Computed values

(NO₂)Zr₂(PO₄)F₆ (I4₁md), start: HSE06; derived from G0W0 from HSE06; Eg(G0W0) − Eg(HSE06): 3.98 eV
YMnNi2Ge2 (P-3m1); DFT-r2SCAN; net magnetic moment μ: 0.0 μB/atom
CoTa₂S₆ (Pm); r2SCAN+rVV10; calculated density: 6.02 g/cm³; energy relative to competing phases: 0 meV atom⁻¹; cohesive energy of the solid: 5.44 eV/atom
TiSbO3(CO2) (Cm); r2SCAN+U+rVV10; ΔHf: -2.0 eV/atom
BaCr₂Te₄ (Pnma); DFT-r2SCAN; ΔHf: -0.9 eV/atom
RhInSb2 (P1); r2SCAN+rVV10; net magnetic moment μ: 0.0 μB/atom
cristobalite-type BPO4 (I-4); DFT-HSE06; computed VBM–CBM gap: 9.5 eV
Na4CuO3 (Cm); r2SCAN+U; modulus of rigidity: 30 GPa; Young's modulus of elasticity: 77 GPa
(331)-oriented MnCu₄Sn surface (F-43m); DFT-r2SCAN; E_surf: 1.5 J/m2
ScMg2Si2 (Pmc21); DFT-r2SCAN; calculated density: 2.64 g/cm³; energy relative to competing phases: 108 meV atom⁻¹; cohesive energy of the solid: 3.72 eV/atom; D(EF): 0.43 per eV per atom
CaFeO₃ (P6₃/mmc); r2SCAN+U; spin-spiral energy gain over the lowest collinear state: 1.9 meV per magnetic atom; spin-spiral rotation angle per unit length: 688 ° per nm; spin-spiral period: 5 Å; deviation from collinearity of the nearest mutually rotated spins in the spin spiral: 60 deg
Zn3NiS5 (P21); r2SCAN+rVV10; ΔHf: -0.7 eV/atom
LaRuH6 (P2/c), (12-1) surface; DFT-r2SCAN; E_surf: 0.1 J/m2
MnB4 (Pnnm); DFT-r2SCAN; modulus of rigidity: 263.3 GPa; Young's modulus of elasticity: 601 GPa
(10-11)-oriented Mo₂MnIr₉ surface (R-3m); r2SCAN+rVV10; vacuum work function: 5.2 eV
FePt (Imma); r2SCAN with spin-orbit coupling in second variation; orbital magnetic moment of the most magnetic atom (r2SCAN): 0.061 μ_B
CsPbBSe3 (P213); r2SCAN+rVV10; net magnetic moment μ: 0.0 μB/atom
CeCoC (P2₁/c); DFT-r2SCAN; computed VBM–CBM gap: 0.0 eV
Ca₃Pm₃Tl₂ON (R3m); r2SCAN+rVV10; V/N: 24 Å³ per atom
YNbF6 (P63/mmc); DFT-r2SCAN; V/N: 20 Å³ per atom
TiTa₃N₆ (Cmm2); DFT-r2SCAN; V/N: 10 Å³ per atom
HfTi₂O₆ (Pbcn); r2SCAN+rVV10; calculated density: 6.58 g/cm³; energy relative to competing phases: 1 meV atom⁻¹; cohesive energy of the solid: 7.27 eV/atom
ReSi₁₈N₃₀H₁₁ (P1); DFT-HSE06; computed VBM–CBM gap: 1.7 eV
Ni₂Au (P2/c); DFT-r2SCAN; calculated density: 13.43 g/cm³; energy relative to competing phases: 38 meV atom⁻¹; cohesive energy of the solid: 4.20 eV/atom; D(EF): 0.74 per eV per atom
TiO2-II (Pbcn); DFT-HSE06; computed VBM–CBM gap: 4.2 eV; vs measured: TiO2 (Pbcn): band gap = 3.18 eV (powder, nanostructure, valence-loss EELS and UV-VIS diffuse reflectance)
LiMn2O4 (P-4m2), double counting: following, bands: pbesol, kelvin: 600; PBEsol+DMFT at 600 K; minimum of the magnetic-ion character at the VBM and at the CBM (DMFT, 0 if gapless or if the gap is set by a wide band): 25 %
AgCuRhTiO4 (Pm); r2SCAN+U; ΔHf: -1.6 eV/atom
cubic ZrOS; r2SCAN+rVV10; K0: 147 GPa
MoMn₄C₂ (P2₁); DFT-r2SCAN; largest site-resolved magnetic moment: 2.98 μ_B; magnetization: 0.00 T; magnitude of the spin polarization at the Fermi level: 0.00 %; energy of the lowest non-ferromagnetic order relative to the ferromagnetic state: -51 meV per magnetic atom
Fe₃CoAl₄ (I4/mmm); DFT-r2SCAN; V/N: 12 Å³ per atom
TaGaC (P-3m1); DFT-r2SCAN; calculated density: 10.30 g/cm³; energy relative to competing phases: 641 meV atom⁻¹; cohesive energy of the solid: 5.95 eV/atom; D(EF): 0.38 per eV per atom
Ga₄Ge₃ (Pm); DFT-r2SCAN; net magnetic moment μ: 0.0 μB/atom